We ran TM on Al2Cu2MgCa [P-3m1, trigonal] (remark: doubtful: it includes the strain energy of another functional's geometry) and found that its energy of formation is -0.1 eV/atom.

When SnPb3Mg2S6 [P3m1, trigonal] is calculated with DFT-HSE06 (remark: doubtful: it includes the strain energy of another functional's geometry), the energy of formation is -0.8 eV/atom.

We ran MACE-MPA-0 (machine-learned potential) on Ni3ScZr2 [Immm, orthorhombic] and found that its energy of formation is -0.4 eV/atom.

When Sn3Si4Ge7 [R3m, rhombohedral] (ordered R3m structure with 43% unlike-atom pairs) is calculated with DFT-PBEsol, the energy of formation is 0.1 eV/atom.

When Al4CuCo2Ni [R-3m, rhombohedral] is calculated with PET-OMat-S (machine-learned potential), the energy of formation is -0.5 eV/atom.

We ran PET-OMat-S (machine-learned potential) on Fe6CoCr [I4/mmm, tetragonal] and found that its energy of formation is 0.0 eV/atom.

When Cd5Se4Te [R3m, rhombohedral] is calculated with PET-MAD-S 1.6 (machine-learned potential), the energy of formation is -0.7 eV/atom.

We ran SevenNet-0 (machine-learned potential) on CuSbF6 [P3m1, trigonal] and found that its energy of formation is -2.0 eV/atom.

When MoSe2 [R-3m] is calculated with r2SCAN+rVV10, the energy of formation is -0.5 eV/atom. In experiments on MoSe2 (P63/mmc), the formation enthalpy is -234.2 kJ/mol (powder, 298.15 K, fluorine-combustion calorimetry).

When Cu4PtCo2 [P1, triclinic] is calculated with DFT-r2SCAN, the energy of formation is 0.0 eV/atom.

We ran DFT-PBEsol on Al3Ga5P6As2 [Cm, monoclinic] and found that its energy of formation is -0.4 eV/atom.

When AlAgMg2 [P6_3/mmc, hexagonal] is calculated with SevenNet-l3i5 (machine-learned potential), the energy of formation is -0.1 eV/atom.